CaPdCl6 in R-3
functional: PBE
remark: doubtful
mean electronic relative permittivity: 5.020
long-wavelength refractive index (mean over directions): 2.240

Ca2H3PO6 in P-62m
functional: PBEsol+D3(BJ)-ATM
mean electronic relative permittivity: 3.276
long-wavelength refractive index (mean over directions): 1.810
birefringence (extraordinary less ordinary index): 0.017

MgPbSSe in R3m, -2.4% biaxial strain in the (11-20) plane, other dimensions held
functional: PBE
remark: doubtful
mean electronic relative permittivity: 9.862
long-wavelength refractive index (mean over directions): 3.140

ordered Mg0.25Zn0.75O in Pmm2
functional: PBE
remark: doubtful
mean electronic relative permittivity: 4.430
long-wavelength refractive index (mean over directions): 2.105

rock-salt NaBr in Fm-3m
functional: PBEsol
mean electronic relative permittivity: 2.933
long-wavelength refractive index (mean over directions): 1.713
birefringence (extraordinary less ordinary index): 0.000
experimental value: electronic permittivity = 2.62 (NaCl type), refractive index = 1.6412 (at 589.3 nm)

cubic ZnS
functional: PBEsol
mean electronic relative permittivity: 6.095
long-wavelength refractive index (mean over directions): 2.469
birefringence (extraordinary less ordinary index): 0.000
experimental value: electronic permittivity = 5.13 (cubic), refractive index = 2.25 (zincblende, at 10600 nm); ZnS (wurtzite, P63mc): size of the birefringence = 0.004 (single crystal, at 1400 nm)

MoAsBr in R3m
functional: LDA
remark: doubtful
mean electronic relative permittivity: 21.89
long-wavelength refractive index (mean over directions): 4.679

rock-salt PbTe in Fm-3m
functional: PBEsol
remark: doubtful
mean electronic relative permittivity: 30.36
long-wavelength refractive index (mean over directions): 5.510
experimental value: electronic permittivity = 32.8 (low temperature), refractive index = 5.5 (infrared, over 3.5-40 um)

spinel Y2CdS4 in Fd-3m, +0.5% biaxial strain in the (001) plane
functional: r2SCAN+D3(BJ)
mean electronic relative permittivity: 5.513
long-wavelength refractive index (mean over directions): 2.348

CuAu-ordered Ga0.5In0.5P, +2.4% biaxial strain in the (001) plane
functional: PBEsol
remark: doubtful
mean electronic relative permittivity: 11.83

InCl in Cmcm, +2.4% uniaxial strain along [010], other dimensions held
functional: PBEsol
remark: doubtful
mean electronic relative permittivity: 6.936
long-wavelength refractive index (mean over directions): 2.634

byströmite (MgSb2O6)
functional: PBE
remark: doubtful
mean electronic relative permittivity: 4.303
long-wavelength refractive index (mean over directions): 2.075
experimental value: refractive index = 1.885 (bystromite, at 589 nm)

CsI in Fm-3m, +2% biaxial strain in the (111) plane
functional: PBE+D3(BJ)
mean electronic relative permittivity: 2.827
long-wavelength refractive index (mean over directions): 1.681
birefringence (extraordinary less ordinary index): -0.010
experimental value: unstrained CsI (CsCl type, Pm-3m): electronic permittivity = 3 (infrared reflectivity oscillator fit); unstrained CsI (Pm-3m): refractive index = 1.8063 (at 500 nm, 297 K)

monoclinic NaOH in P21/m
functional: PBE
mean electronic relative permittivity: 2.338
long-wavelength refractive index (mean over directions): 1.529
experimental value: NaOH (orthorhombic, Cmcm): refractive index = 1.472 (at 589 nm, greatest principal value)

ordered MoSe1.5Te0.5 in P3m1, +1.6% biaxial strain in the (0001) plane, other dimensions held
functional: PBE+D3(BJ)
remark: doubtful
mean electronic relative permittivity: 15.55
long-wavelength refractive index (mean over directions): 3.943

ordered ZnS0.5Se0.5 in R3m
functional: r2SCAN+D4
mean electronic relative permittivity: 5.872
long-wavelength refractive index (mean over directions): 2.423
birefringence (extraordinary less ordinary index): 0.009